Crystal, Symmetry, Case, Theory, Volume [A^3/atom], lab value
zinc-blende CdTe, F-43m, -1.6% uniaxial strain along [110], PBEsol, 34, unstrained CdTe (F-43m): volume = 34.01 Å³/atom (diffraction)
NiAs-type MgSe, -, ε_biax = -0.75% in the (0001) plane, AM05, 21, -
C₄MoW₃, Pmm2, -, BEEF-vdW, 11, -
InGaSc2N4, R3m, -, MS0, 14, -
ZnS, P42/mnm, -, PET-OMat-S (machine-learned potential), 21, "ZnS (4-layer polytype, P63mc): volume = 19.81 Å³/atom (diffraction)"
Ba₂LaNbO₆, R3̄, ε_biax = -1.6% in the (0001) plane, r²SCAN, 16, unstrained Ba2LaNbO6 (C2/m): volume = 16.10 Å³/atom (diffraction)
Ge₄MoNbTi₆, C2/m, -, PET-OMat-S (machine-learned potential), 16, -
delafossite AgInO₂, R3̄m, under uniaxial strain of +2.4% in the [11̄00] direction, PBEsol, 15, unstrained AgInO2 (R-3m): volume = 14.63 Å³/atom (diffraction)